Simulation summary

## CaLa4N4(101) surface [I4/m], 8.9 Å film
DFT-HSE06 results
work function: 2.56 eV

## Mg5Y(101) surface [P4/mmm], 6.7 Å film
r2SCAN+D3(BJ) results
work function: 3.64 eV

## ZrRhAu [I4mm], (110) surface, 12.1 Å film
HISS results
work function: 4.22 eV

## RuAl2 [Fddd], (001) surface, 11.0 Å film
DFT-PBEsol results
work function: 4.61 eV

## Co2ZnGe(110) surface [P4/mmm], 4.0 Å film
HISS results
remark: doubtful
work function: 4.53 eV

## Co3Si(101) surface [I4/mcm], 8.0 Å film
HSEsol results
remark: doubtful
work function: 5.01 eV

## Cu2Sn3(0001) surface [P63/mmc], 18.8 Å film
DFT-HSE06 results
work function: 4.33 eV

## Sr2As(100) surface [I4/mmm], 4.8 Å film
PBEsol+D3(BJ) results
work function: 2.24 eV

## LaScCu4(10-10) surface [P6/mmm], 14.6 Å film
DFT-r2SCAN results
work function: 3.96 eV

## iron (Fe) [Fm-3m], (001) slab, 6.8 Å film
DFT (LDA) results
work function: 5.11 eV
expt.: Fe (Im-3m): work function = 4.67 eV ((001) face)

## Ni8Cu(110) surface [I4/mmm], 10.4 Å film
DFT-r2SCAN results
work function: 4.89 eV

## V4Rh(010) surface [C2/m], 4.1 Å film
DFT-HSE06 results
work function: 4.45 eV

## IrPt8(001) surface [I4/mmm], 5.8 Å film
r2SCAN+SOC results
work function: 5.64 eV

## Sc5AsSe4 [Immm], (100) surface, 7.6 Å film
DFT-PBEsol results
work function: 3.51 eV

## Ag3Cu(11-20) surface [P-6m2], 4.2 Å film
r2SCAN+D4 results
remark: doubtful
work function: 4.28 eV

## Zr2Ag3 [I4/mmm], (110) surface, 9.5 Å film
r2SCAN+SOC results
work function: 4.01 eV

## MgY3N(10-10) surface [R-3c], 3.9 Å film
BEEF-vdW results
work function: 2.98 eV

## Ta2VFe(110) surface [Fm-3m], 10.8 Å film
DFT-PBEsol results
work function: 4.69 eV

## Hf2SiAsTe2, neutral silicon vacancy (V(Si)) in a sheet, 54-atom cell
DFT-PBEsol results
remark: doubtful
work function: 4.45 eV

## ZrTa2C3(001) surface [I4/mmm], 6.8 Å film
r2SCAN+rVV10 results
work function: 3.62 eV

## GeTiTe3, neutral tellurium-on-titanium antisite (Te(Ti)) in a sheet, 30-atom cell
DFT-r2SCAN results
work function: 4.73 eV

## Hf2NbTe6, 2D slab
DFT (LDA) results
work function: 4.93 eV

## Zr2Ti2N3(110) surface [C2/m], 9.0 Å film
DFT-r2SCAN results
work function: 3.15 eV

## UTcC2(001) surface [Pnma], 16.4 Å film
MS-PBEl results
work function: 4.51 eV